Calculated properties

alpha-Mg3Sb2; PBEsol+SOC; bulk modulus B: 45 GPa; vs experiment: bulk modulus 36.4 GPa (resonant ultrasound spectroscopy)
ZrNb4CrN6 (P3m1); PET-OMat-S (machine-learned potential); bulk modulus B: 261 GPa
PdBr2 (R-3m), on the lattice of NiBr2; DFT-LDA; bulk modulus B: 48 GPa
BaSi2 (P6/mmm); PET-OMAD-S (machine-learned potential); bulk modulus B: 50 GPa; vs experiment: BaSi2 (Pnma): bulk modulus 27.9 GPa
Ba2Hf2P3Cl3 (P-6m2); PET-OMAD-S (machine-learned potential); bulk modulus B: 32 GPa
Ga3P2As (I-4m2); GFN1-xTB (tight binding); bulk modulus B: 65 GPa
InBeN (Cmce); GGA-PBEsol; bulk modulus B: 82 GPa
LiZnN (F-43m); MACE-MPA-0 (machine-learned potential); bulk modulus B: 121 GPa
rock-salt HfN (Fm-3m); GGA-PBEsol; bulk modulus B: 292 GPa; vs experiment: bulk modulus 260 GPa
In2GaPSb2 (P3m1); GGA-PBE; bulk modulus B: 45 GPa
Fe3CoPt4Mn4 (Pmm2); PET-OMat-S (machine-learned potential); bulk modulus B: 154 GPa
ordered GaP0.5As0.5 (P3m1); GFN1-xTB (tight binding); bulk modulus B: 63 GPa
TiBiAl2O6 (R3); PET-OMat-S (machine-learned potential); bulk modulus B: 162 GPa
LiInTe2 (R-3m); SevenNet-l3i5 (machine-learned potential); bulk modulus B: 31 GPa
β-LiPb (Pm-3m); GGA-PBE; bulk modulus B: 32 GPa
Ru2Co3Ni3 (P4mm); MACE-MPA-0 (machine-learned potential); bulk modulus B: 218 GPa
zinc-blende AgCl; DFT-LDA; bulk modulus B: 49 GPa; vs experiment: AgCl (Fm-3m): bulk modulus 44.1 GPa (298 K, adiabatic)
InAl2Sb3 (P3m1); PET-OMAD-S (machine-learned potential); bulk modulus B: 46 GPa
BaCa2Sb2 (P-3m1); GGA-PBE; bulk modulus B: 29 GPa
MgAg2 (Fd-3m); PET-OMat-S (machine-learned potential); bulk modulus B: 65 GPa
Ga2AlP3 (Imm2); PET-OMat-S (machine-learned potential); bulk modulus B: 77 GPa
MgZr2N3Cl (P4/mmm); GGA-PBEsol; bulk modulus B: 166 GPa
SnNF (F-43m); GGA-PBEsol; bulk modulus B: 158 GPa
LaGaSc2O6 (R3); MACE-MPA-0+D3(BJ) (machine-learned potential); bulk modulus B: 156 GPa
MgCl2 (Pnnm); DFT-LDA; bulk modulus B: 47 GPa
MnNbAs2 (P-3m1); PET-OMat-S (machine-learned potential); bulk modulus B: 102 GPa
ordered Ge0.25Sn0.5Si0.25O2 (C2/m); MACE-MPA-0 (machine-learned potential); bulk modulus B: 206 GPa
ordered InP0.25As0.5Sb0.25 (Aem2); PET-OMat-S+D3(BJ) (machine-learned potential); bulk modulus B: 51 GPa
BaZrO2F2 (R3m); SevenNet-0 (machine-learned potential); bulk modulus B: 114 GPa
ordered PdNiGe0.5Si1.5 (Pm); MACE-MPA-0 (machine-learned potential); bulk modulus B: 149 GPa
α-quartz SiO2 (P3_221); DFT-LDA; bulk modulus B: 49 GPa; vs experiment: bulk modulus 39 GPa (α-quartz)
fluorite-type CoSi2 (Fm-3m); GGA-PBE; bulk modulus B: 178 GPa; vs experiment: CoSi2 (Fm-3m): bulk modulus 158 GPa (298 K, 660 Å film on Si(100), from fitted C11 and C12, Brillouin scattering)